Simulation summary

Compound	Space group	System	Method	Remark	Result	experiment
NdRu2P2(100) surface	I4/mmm, No. 139	4.0 Å film	PBEsol+DMFT	not the ground state	maximum PM-phase persistent d-shell moment 0.141 μB; largest instantaneous d-shell magnetic moment 1.460 μB; quasiparticle mass enhancement 1/Z 1.145	-
Fe6Pt5Ni(001) surface	Immm, No. 71	11.2 Å film	r²SCAN	-	surface formation energy 2.22 J/m2	-
BaPt2P3	P2_1/c, No. 14	iridium dopant on a platinum site (IrPt) (site 1 of 3), 1 in 8	GGA-PBEsol	-	substitution energy E_sub 0.82 eV	-
Sn2SSe3	P3m1	neutral Sn-on-S antisite (site 1 of 2), 36-atom cell, from the pure elements	SOGGA	doubtful: it includes the strain energy of another functional's geometry	formation energy 1.11 eV	-
Y2GaSnGe	P21/m	neutral Ga vacancy, 30-atom cell, from the pure elements	rev-vdW-DF2	doubtful: it includes the strain energy of another functional's geometry	formation energy 1.03 eV	-
Al6AsSb5	Cm	Te substituting for Sb (site 4 of 5), 1 in 30	optPBE-vdW	doubtful: it includes the strain energy of another functional's geometry	substitution energy E_sub 0.35 eV	-
Mg3Y3PdCuGa	P3, No. 143	neutral antisite gallium on the magnesium sublattice (GaMg), 27-atom cell, from the pure elements	HSE	doubtful: it includes the strain energy of another functional's geometry	formation energy -0.84 eV	-
TaW2Mo5	I4/mmm, No. 139	neutral antisite tungsten on the tantalum sublattice (WTa), 32-atom cell, from the pure elements	PET-MAD-S 1.6 (machine-learned potential)	-	formation energy 0.54 eV	-
BeAg2SnS4(100) surface	I-4, No. 82	5.6 Å film	GGA-PBEsol	-	ionization potential (IP) 5.56 eV	-
SrS2	C2/c	Cl substituting for S, 1 in 16	r²SCAN	-	a 9.190 Å; lattice constant b 4.546 Å; c-axis lattice parameter 8.516 Å; average distance from the dopant site to its nearest neighbor 2.887 Å; relative change in volume per atom 0.290 %	-
defect chalcopyrite ZnAl2Te4	-	cadmium dopant on a zinc site (CdZn), 1 in 5	mBJ	-	theoretical largest energy gap near the Fermi level 2.377 eV; theoretical highest occupied to lowest unoccupied eigenvalue gap 2.377 eV	-
Ni4Cu3Al	I4/mmm, No. 139	-	SevenNet-0 (machine-learned potential)	without LO-TO splitting	highest optical phonon frequency at Γ 318 cm^-1	-
ErCo2Ge2	I4/mmm, No. 139	-	HSE	-	total magnetic moment per atom 0.59 μB per atom	saturation moment per atom = 1.6 μB (in a saturating field, in the basal plane, 1.85 K, SQUID magnetisation isotherm)
La4PtNi2Pd	Pmm2, No. 25	-	PET-OMat-S (machine-learned potential)	-	bulk modulus K 64 GPa	-
Sn2Ge3Te5(010) surface	Cm, No. 8	8.5 Å film	HSE	-	theoretical E_g 0.85 eV	-
C15 TiCr2	-	lutetium dopant on a titanium site (LuTi), 1 in 8	MS1	-	density of states within about 0.4 eV of the Fermi energy 0.734 states/eV per atom	-
NiPt(11-20) surface	P3m1, No. 156	6.7 Å film	GGA-PBEsol	-	average nearest-neighbor distance 2.454 Å; slab thickness between the outermost nuclei 5.305 Å; minimum nearest-neighbour distance 2.330 Å	-
Ga4Al3P4As3	Cm, No. 8	neutral antisite phosphorus on the gallium sublattice (PGa) (site 3 of 4), 42-atom cell	HSE	-	theoretical largest energy gap near the Fermi level 1.111 eV; theoretical highest occupied to lowest unoccupied eigenvalue gap 0.701 eV	-
Mn2CrCGe	I4/mcm	(100) surface, 10.4 Å film	HSE	doubtful: it includes the strain energy of another functional's geometry	surface formation energy 1.13 J/m2	-
HgGeF6	R-3, No. 148	silver dopant on a mercury site (AgHg), 1 in 4	optB88-vdW	doubtful: it includes the strain energy of another functional's geometry	substitution energy E_sub 1.17 eV	-
Ba2AuO2I(11-20) surface	R-3m, No. 166	6.5 Å film	sX-LDA	doubtful: it includes the strain energy of another functional's geometry	surface formation energy 0.51 J/m2	-
CrRu3(0001) surface	P6_3/mmc, No. 194	8.4 Å film	DFT-LDA	-	density of states within about 0.2 eV of the Fermi energy 1.105 states/eV per atom	-
CdHg4Se3Te2	Imm2, No. 44	-	GGA-PBEsol	-	lowest optical phonon frequency at Γ (imaginary shown as negative) 16.90 cm^-1	-
Hg8STe7	Fmm2, No. 42	vanadium dopant on a mercury site (site 2 of 4), 1 in 16	r²SCAN	doubtful: the moment doesn't fit the electron count, so bands are partly filled on this k-mesh	theoretical highest occupied to lowest unoccupied eigenvalue gap 0.000 eV	-
LiLa2FeO6	R-3, No. 148	-	vdW-DF	not the ground state	maximum local spin moment 2.276 μB	-
AlInB6N6P2	C2, No. 5	-	rev-vdW-DF2	doubtful	m_e* 0.98 m_0	-
Eu2PI	R-3m	-	HSE	-	maximum local spin moment 6.913 μB	-
Ga4Al3As6Sb	Cm, No. 8	neutral aluminum vacancy defect (VAl) (site 1 of 3), 56-atom cell, from the pure elements	mBEEF	doubtful: it includes the strain energy of another functional's geometry	formation energy 3.65 eV	-
AgAuAl2	P-1	-	r2SCAN+SOC	-	theoretical E_g 0.00 eV	-
Ca4PdAg	P4/mcc, No. 124	platinum dopant on a palladium site (PtPd), 1 in 4	DFT-LDA	doubtful: it includes the strain energy of another functional's geometry	substitution energy E_sub -0.70 eV	-
Ga2AlAsTe2S	Cm, No. 8	-	LC-ωPBE	doubtful: it includes the strain energy of another functional's geometry	energy relative to the composition-weighted average of Ga2AlAsTe3 and Ga2AlAsS3 in their Cm forms -8.985 meV/atom	-
Cd8Se5Te3	P3m1, No. 156	neutral selenium vacancy defect (VSe) (site 4 of 5), 48-atom cell	HSE	-	theoretical largest energy gap near the Fermi level 1.035 eV; theoretical highest occupied to lowest unoccupied eigenvalue gap 1.035 eV	-